Computed values

Crystal & Symmetry & Case & lab value & Theory & Volume [Å³ per atom] \\
\hline
orthorhombic vanadium boride V$_5$B$_6$ & Cmmm & +2.4% (001) biaxial strain & - & PET-OMAD-S (machine-learned potential) & 8.8 \\
rhombohedral BAl$_6$P$_6$Sb & R3m & - & - & MACE-MPA-0 (machine-learned potential) & 20.5 \\
RuCo3Ag & R3m & - & - & BEEF-vdW & 13.2 \\
tetragonal francium palladium hydride Fr$_2$PdH$_4$ & I4/mmm & - & - & PET-MAD-S 1.6 (machine-learned potential) & 27.2 \\
cubic Rb$_2$SiH$_6$ & Fm$\bar{3}$m & - & - & r2SCAN0 & 14.6 \\
tetragonal CaYPd$_4$Si$_2$P$_2$ & P4mm & - & - & PBEsol & 16.4 \\
hexagonal Ga$_4$Se$_3$S & P6$_3$mc & pressurized to 4.5 GPa & - & HSE06+D3 & 21.6 \\
tetragonal Ta-Ni-Al compound TaNi$_4$Al$_5$ & P4/mmm & - & - & PBEsol & 12.6 \\
tetragonal Hf-Ti-Nb-Sn compound HfTiNbSn & P4mm & +0.8% (001) biaxial strain & - & r2SCAN+SOC & 19.6 \\
SrIr2In9 & P6/mmm & -2.4% biaxial strain in the (11-20) plane & - & PBEsol & 23.4 \\
orthorhombic Ru-Ni-Sn compound Ru$_2$NiSn$_3$ & Cmmm & - & - & BEEF-vdW & 19.5 \\
orthorhombic Mo$_2$C & - & +0.5% (100) biaxial strain & - & MACE-MPA-0 (machine-learned potential) & 12.5 \\
tetragonal indium gallium aluminum antimonide In$_2$GaAl$_2$Sb$_5$ & I$\bar{4}$m2 & - & - & PBEsol & 31.2 \\
orthorhombic Ca-Zn-Cu-Sn compound Ca$_4$ZnCu$_5$Sn$_2$ & Amm2 & - & - & r²SCAN & 19.4 \\
cubic beryllium cadmium mercury telluride Be$_6$CdHgTe$_8$ & F$\bar{4}$3m & - & - & PBEsol & 25.0 \\
alpha-WB & I4$_1$/amd & - & volume 10.27 Å³/atom (diffraction) & CHGNet 0.3.0 (machine-learned potential) & 10.6 \\